Computed values

1. Ce1 Gd3 O6 in Ia-3: the Hubbard-I limit (on PBEsol, with multiplets scaled to measurement) f-ion valence in the Hubbard-I approximation 3, valence-band-to-f charge-transfer energy in the Hubbard-I approximation 7.0 eV
2. I1 Ni2 Si2 Sm2 in P-4m2: the Hubbard-I limit (on PBEsol, with multiplets scaled to measurement) f-ion valence in the Hubbard-I approximation 3, valence-band-to-f charge-transfer energy in the Hubbard-I approximation 1.0 eV